Simulation summary

Compound & Symmetry & Theory & Remark & Enthalpy of formation [eV atom⁻¹] & experimental value \\
\hline
Rh$_{7}$Ni$_{2}$Zn$_{3}$C$_{3}$ & Pmma & PBE & - & 0.11 & - \\
Ti$_{3}$Fe$_{6}$Sn$_{2}$C & P$\bar{3}$m1 & PBEsol & - & -0.02 & - \\
ZnSc2PbO6 & P-6m2 & r2SCAN & - & -2.33 & - \\
Fe$_{2}$PtNi & Pmmm & WC & doubtful: it includes the strain energy of another functional's geometry & -0.12 & - \\
molybdenum diphosphide & C2/m & PBE & doubtful: it includes the strain energy of another functional's geometry & -0.51 & - \\
Cr$_{3}$MnSe$_{4}$ & P2/m & r2SCAN & not the ground state; doubtful: it includes the strain energy of another functional's geometry & -0.65 & - \\
LaAlSi & I4$_{1}$md & r2SCAN & - & -0.75 & - \\
GeSb$_{2}$Se$_{2}$Te$_{2}$ & Imm2 & revTPSS & doubtful: it includes the strain energy of another functional's geometry & -0.11 & - \\
NbTaV$_{2}$O$_{8}$ & Pmmm & PBEsol & doubtful: it includes the strain energy of another functional's geometry & -2.51 & - \\
orthorhombic tin selenide & Pnma & LDA & doubtful: it includes the strain energy of another functional's geometry & -0.41 & formation enthalpy -83.27 kJ/mol (298 K, Knudsen effusion mass spectrometry) \\
MoCo2 & Fd-3m & rev-vdW-DF2 & doubtful: it includes the strain energy of another functional's geometry & 0.00 & - \\
CoPtGeSi & P21 & PBEsol & - & -0.37 & - \\
SiC & Pm & SCAN & doubtful: it includes the strain energy of another functional's geometry & 0.66 & SiC (β, cubic, F-43m): formation enthalpy -65.3 kJ/mol (298 K) \\
AlSbP$_{2}$Br$_{2}$ & P2/m & PBE & - & -0.20 & - \\
Li2Ca2Mg2O5 & P-3m1 & MACE-MPA-0 (machine-learned potential) & - & -2.63 & - \\
lanthanum oxide & R$\bar{3}$c & LDA & doubtful: it includes the strain energy of another functional's geometry & -3.70 & La2O3 (P-3m1): formation enthalpy -3.717 eV/atom (298 K, combustion calorimetry) \\